Computed values

## yttrium bismuth ruthenium oxide (YBi$_{3}$Ru$_{4}$O$_{14}$) (R$\bar{3}$m, rhombohedral)
r2SCAN results
V/N: 12 Å³ per atom

## lithium actinium nitride (LiAcN) (P4/nmm, tetragonal)
r2SCAN+rVV10 results
V/N: 21 Å³ per atom

## ordered Sr$_{0.5}$Ca$_{0.5}$Cd$_{2}$ (Imm2, orthorhombic)
r2SCAN results
V/N: 28 Å³ per atom

## CaCd8Zn7Te12Se4 (P1)
HSEsol results
V/N: 30 Å³ per atom

## LuBiO4 (P2/c)
r2SCAN results
V/N: 13 Å³ per atom

## gallium tin iodide (Ga$_{2}$SnI$_{8}$) (C2/m, monoclinic)
r2SCAN+rVV10 results
V/N: 44 Å³ per atom

## strontium palladium platinum oxide (Sr$_{8}$Pd$_{23}$PtO$_{32}$) (I$\bar{4}$m2, tetragonal)
r2SCAN results
V/N: 12 Å³ per atom

## Ca-Cu-Ga compound CaCu$_{2}$Ga$_{2}$ (P4/nmm, tetragonal)
r2SCAN results
V/N: 17 Å³ per atom

## HfZr5Si4 (P4/m)
r2SCAN results
V/N: 19 Å³ per atom

## barium vanadium nitride (Ba$_{2}$VN$_{3}$) (Cmce, orthorhombic)
r2SCAN results
V/N: 18 Å³ per atom

## Zr3Ni3Sb4 (I-43d)
r2SCAN results
V/N: 19 Å³ per atom
experimental value: volume 18.60 Å³/atom (295 K, diffraction)

## Sc$_{3}$CO$_{2}$ (C2/m, monoclinic)
r2SCAN results
V/N: 12 Å³ per atom